Computed values

CuRhSiS4 (Imma), neutral Va_Rh defect, 56 atoms per supercell | DFT-r2SCAN | calculated largest gap near E_F 0.873 eV | calculated highest occupied to lowest unoccupied eigenvalue gap 0.000 eV
Cs2Ag2ZrS3Se (P1), Cl_S defect (site 1 of 3), 1 of 12 replaced | DFT-PBEsol | calculated largest gap near E_F 1.546 eV | calculated highest occupied to lowest unoccupied eigenvalue gap 0.093 eV
BaBe2ZnB2O6F2 (P-3) | DFT-r2SCAN | calculated largest gap near E_F 5.953 eV | calculated highest occupied to lowest unoccupied eigenvalue gap 5.953 eV
Ga6NP5 (C222) | DFT-r2SCAN | calculated largest gap near E_F 1.161 eV | calculated highest occupied to lowest unoccupied eigenvalue gap 1.161 eV
ZnCdTe2 (R3m) | DFT-r2SCAN | calculated largest gap near E_F 1.215 eV | calculated highest occupied to lowest unoccupied eigenvalue gap 1.215 eV
InAlBP3 (P3m1) | r2SCAN+SOC | calculated largest gap near E_F 0.376 eV | calculated highest occupied to lowest unoccupied eigenvalue gap 0.376 eV
Rb2NbSeCl5 (I4mm), neutral Va_Nb defect, 36 atoms per supercell | DFT-r2SCAN | calculated largest gap near E_F 1.103 eV | calculated highest occupied to lowest unoccupied eigenvalue gap 1.103 eV
PbTe2 (Pa-3) | DSH | calculated largest gap near E_F 0.658 eV | calculated highest occupied to lowest unoccupied eigenvalue gap 0.658 eV
Sc3GaAl2N6 (P-3m1), neutral Va_Sc defect (site 2 of 2), 48 atoms per supercell | HLE17 (remark: doubtful: the moment doesn't fit the electron count, so bands are partly filled on this k-mesh) | calculated largest gap near E_F 1.315 eV | calculated highest occupied to lowest unoccupied eigenvalue gap 0.000 eV
Rb2ZrCl4Br2 (I4/m), Ta_Zr defect, 1 of 4 replaced | DFT-PBEsol | calculated largest gap near E_F 2.755 eV | calculated highest occupied to lowest unoccupied eigenvalue gap 0.000 eV [expt.: undoped Rb2ZrCl4Br2 (alloy, Fm-3m): optical gap 3.78 eV (optical band gap)]
Rb2PdSSe (Cmc21), neutral Va_Rb defect (9-fold site), 30 atoms per supercell | r2SCAN+D3(BJ)-ATM | calculated largest gap near E_F 1.194 eV | calculated highest occupied to lowest unoccupied eigenvalue gap 0.000 eV
Al2WO6 (P-31m), neutral Va_Al defect, 27 atoms per supercell | DFT-r2SCAN | calculated largest gap near E_F 2.027 eV | calculated highest occupied to lowest unoccupied eigenvalue gap 0.000 eV
ZnAl2Se4 (I41/amd), Ti substituting for Al, 1 in 8 | r2SCAN+D3(BJ) | calculated largest gap near E_F 0.616 eV | calculated highest occupied to lowest unoccupied eigenvalue gap 0.616 eV [expt.: undoped ZnAl2Se4 (I-4): band gap 3.52 eV (13 K, optical energy gap)]
Y2CN2O2 (P63/mmc), neutral Va_C defect, 42 atoms per supercell | RS-DDH (remark: doubtful) | calculated largest gap near E_F 3.149 eV
Ga5Al3As7Sb (Pm), In_Al defect (site 1 of 3), 1 of 6 replaced | DFT-HSE06 | calculated largest gap near E_F 1.054 eV | calculated highest occupied to lowest unoccupied eigenvalue gap 1.054 eV
wurtz-stannite Cu2HgSiS4, substitutional vanadium on the Si site, 1 of 4 replaced | DSH | calculated largest gap near E_F 1.902 eV | calculated highest occupied to lowest unoccupied eigenvalue gap 1.902 eV | net μ_spin per cell 1 Bohr magnetons | highest spin moment of any atom 1.127 Bohr magnetons